First-principles data

We ran MACE-MPA-0 (machine-learned potential) on Pb2ZrHfO6 (No. 99) and found that its lowest ω_opt(Γ) (< 0 if imaginary) is -57.23 cm⁻¹.

We ran DFT-r2SCAN on KSrCO3F (No. 187) (+4.5% uniaxial strain along [0001], other dimensions held) and found that its computed direct band gap is 4.561 eV. In experiments on unstrained KSrCO3F (P-6m2), the optical gap is 6.36 eV (single crystal, UV transmission cut-off wavelength).

We ran PET-OMAD-S (machine-learned potential) on HfZr2TiN4 (No. 74) (Imma order with 62% unlike pairs) and found that its compression modulus is 242 GPa.

We ran DFT (LDA) on rutile tin dioxide (No. 136) and found that its computed direct band gap is 0.483 eV. As measured, it has a band gap of 3.6 eV (300 K, optical).